Computed values

In experiments on Zn3MoN4 (Pmn21), the volume is 12.33 Å³/atom (295 K, diffraction). wurtzite-derived Zn3MoN4 was studied in r2SCAN meta-GGA, where its V/N equals 12.1 Å³/atom. Bi2O2S (bismuth oxysulfide) (Pnnm, orthorhombic) was studied in r2SCAN meta-GGA, where its V/N equals 18.1 Å³/atom. Measurements on ScVO2(SeO3)2 (P21/c) find a volume of 14.49 Å³/atom (298 K, diffraction). Within HSE06 hybrid DFT, ScVO2(SeO3)2 (P21/c, monoclinic) is found to have a V/N of 14.9 Å³/atom. Within r2SCAN+rVV10, SrMo2O4(AsO4)2 (P21/c, monoclinic) is found to have a V/N of 13.7 Å³/atom. Within r2SCAN+U, GaTiF6 (P-1, triclinic) is found to have a V/N of 12.5 Å³/atom. Within r2SCAN meta-GGA, TiSi2O6 (C2, monoclinic) is found to have a V/N of 14.2 Å³/atom. FeRh6B3 (Cm, monoclinic) was studied in r2SCAN meta-GGA, where its V/N equals 11.4 Å³/atom. Within r2SCAN meta-GGA, Cu2GeTeS2 (Cc, monoclinic) is found to have a V/N of 20.9 Å³/atom.